DFT results

MgBeSi2P4 (I-4)
functional: HSE06
ΔE_f: -0.42 eV per atom

orthorhombic intermetallic Ca3Cu4 (Cmcm)
functional: r2SCAN
ΔE_f: -0.10 eV per atom

tetragonal intermetallic MnRhAl2 (P4/mmm)
functional: r2SCAN
ΔE_f: -0.71 eV per atom

tetragonal KAuO (potassium gold oxide) (I4/mmm)
functional: r²SCAN+U
ΔE_f: -1.01 eV per atom

tetragonal Al32 Bi1 P16 Sb15 (I-4)
functional: HSEsol
ΔE_f: -0.44 eV per atom

Sc2Mg4Co (I4/mmm)
functional: r2SCAN
ΔE_f: -0.13 eV per atom

tetragonal Ag2GaAlSe4 (silver gallium aluminum selenide) (I-4)
functional: r2SCAN
ΔE_f: -0.64 eV per atom

Nb4C2P (Cmcm)
functional: r2SCAN
ΔE_f: -0.75 eV per atom

Ba2CrSbO6 (P63/mmc)
functional: r2SCAN
ΔE_f: -2.52 eV per atom

tetragonal terbium thiophosphate (I4_1/acd)
functional: HSE06
ΔE_f: -1.18 eV per atom

alpha-diplatinum silicide
functional: r2SCAN
ΔE_f: -0.77 eV per atom
experiment: formation enthalpy -190 kJ/mol (298.15 K, calorimetry)

CaZn2F6 (P-31m)
functional: r²SCAN+rVV10
ΔE_f: -3.16 eV per atom

SnSb2Te3 (P-3m1)
functional: r²SCAN+rVV10
ΔE_f: -0.15 eV per atom

TlAuBr3 (Cmc21)
functional: HSE06+D3
ΔE_f: -0.43 eV per atom

monoclinic Sc3In2Te6 (scandium indium telluride) (C2/m)
functional: r2SCAN
ΔE_f: -1.07 eV per atom

orthorhombic SrNiGe2 (strontium nickel germanide) (Cmcm)
functional: r2SCAN
ΔE_f: -0.55 eV per atom